{"compound": "MnAl2O4 spinel", "space_group": "Fd-3m", "lab value": "C44 124.9 GPa (single crystal, Brillouin scattering)", "method": "r2SCANh", "stiffness matrix element C33 [GPa]": 283, "stiffness matrix element C44 [GPa]": 112, "stiffness matrix element C66 [GPa]": 112}